TiMoGe<sub>2</sub>Si<sub>2</sub> [Amm2], uniaxial strain ∥ [001]: +1% | HSE06 hybrid DFT | calculated bandgap energy: 0.00 eV
ZrTiSnS<sub>6</sub> [P3m1] | HSE06+D3(BJ) | calculated bandgap energy: 1.09 eV
LT-zirconium molybdate, +2% strain along [010], no Poisson relaxation | HSE06 hybrid DFT | calculated bandgap energy: 4.70 eV
Ba4Ag3AuSb4 [C2] | DFT (PBEsol) | calculated bandgap energy: 0.00 eV
InSb<sub>3</sub>P<sub>2</sub>As<sub>2</sub> [Cm], using the InGa<sub>3</sub>P<sub>2</sub>As<sub>2</sub> cell parameters | r2SCAN meta-GGA | calculated bandgap energy: 0.00 eV
CsLiS [P-6m2] | HSE06 hybrid DFT | calculated bandgap energy: 3.47 eV
rutile-type ZrO2 [P42/mnm] | r2SCAN meta-GGA | calculated bandgap energy: 4.10 eV; vs observed: ZrO2 (phase not stated): band gap = 5.8 eV (gate oxide)
Sc<sub>2</sub>ZnGeN<sub>4</sub> [I-4] | r2SCAN meta-GGA | calculated bandgap energy: 3.12 eV
delafossite AgAlO2 [R-3m] | HSE06 hybrid DFT | calculated bandgap energy: 2.83 eV; vs observed: band gap = 3.2 eV (3-layer polytype, powder, diffuse reflectance)
Sc<sub>3</sub>CoIn<sub>2</sub> [P4/mmm], biaxial ε<sub>∥</sub> = +1.2%, (110) plane | DFT-LDA | calculated bandgap energy: 0.00 eV
NaCaAsO<sub>4</sub> [I-4] | WC | calculated bandgap energy: 3.72 eV
RbTlTeSe<sub>4</sub> [Cm] | DD-r2SCANH | calculated bandgap energy: 1.54 eV
MoPt2-type WPt<sub>2</sub>, biaxial ε<sub>∥</sub> = +1%, (001) plane | r2SCAN+D3(BJ)-ATM | calculated bandgap energy: 0.00 eV
Zr<sub>3</sub>TaC<sub>2</sub>N<sub>2</sub> [R-3m], biaxial ε<sub>∥</sub> = +3%, (0001) plane | r2SCAN meta-GGA | calculated bandgap energy: 0.00 eV
InGaAlN<sub>3</sub> [P3m1], +2% strain along [0001], no Poisson relaxation | HSE06 hybrid DFT | calculated bandgap energy: 1.76 eV
ZnHfN<sub>2</sub> [P3m1], P = 15 GPa | HSE06 hybrid DFT | calculated bandgap energy: 3.43 eV
AlB2N3 [P63mc], at 8 GPa | HSE06 hybrid DFT | calculated bandgap energy: 5.26 eV
As<sub>4</sub>S<sub>3</sub>O [P1], biaxial ε<sub>∥</sub> = +1.5%, (001) plane | DFT (PBEsol) (remark: doubtful: the gap is so narrow that the bands may be crossed or inverted) | calculated bandgap energy: 0.10 eV
La2PtAg3 [Pmm2] | WC | calculated bandgap energy: 0.00 eV
BaAl<sub>2</sub>Se<sub>2</sub>Te<sub>2</sub> [Cccm], uniaxial strain ∥ [100]: +2% | r2SCAN+D4+SOC | calculated bandgap energy: 2.39 eV
GdSiO [C2/m], +2% uniaxial strain along [11-20] | r2SCANh (remark: doubtful: the k-points may have missed a band edge, or a crossing of bands) | calculated bandgap energy: 1.15 eV
ordered Cd<sub>0.5</sub>Hg<sub>0.5</sub>S [C2], biaxial ε<sub>∥</sub> = +1.2%, (010) plane | HSE12 | calculated bandgap energy: 1.93 eV
zinc metagermanate ilmenite, biaxial ε<sub>∥</sub> = -1.2%, (0001) plane | r2SCAN meta-GGA | calculated bandgap energy: 3.37 eV
ordered Mg<sub>0.5</sub>Cd<sub>0.5</sub>Te [I-42d] | DD-RSH-CAM | calculated bandgap energy: 2.78 eV
As<sub>4</sub>Se<sub>5</sub> [P2<sub>1</sub>/m], P = 6 GPa | r2SCAN50 | calculated bandgap energy: 3.12 eV
CaHgNi<sub>4</sub> [F-43m] | HSE06 hybrid DFT | calculated bandgap energy: 0.00 eV
Mg4Hg2Se4TeS [Cm] | HSE12 | calculated bandgap energy: 1.66 eV
AgInTe2 [I-42m], -0.5% biaxial strain in the (110) plane | DD-r2SCANH | calculated bandgap energy: 1.93 eV; vs observed: unstrained AgInTe2 (I-42d): band gap = 1.0 eV (bulk)
Ca<sub>2</sub>ScAuO<sub>6</sub> [Fm-3m] | Hartree-Fock | calculated bandgap energy: 12.28 eV
PbRuTeO<sub>6</sub> [P312] | DFT (PBEsol) | calculated bandgap energy: 0.00 eV
ordered Cs<sub>0.5</sub>Rb<sub>0.5</sub>LiSnS<sub>2</sub> [Cm] | PBE0 (remark: doubtful: it relaxed to a cell whose proportions differ from the given one's by over 8%) | calculated bandgap energy: 2.75 eV
MgHfIrTl [F-43m], using the MgHfIrAl cell parameters | DD-r2SCANH | calculated bandgap energy: 1.29 eV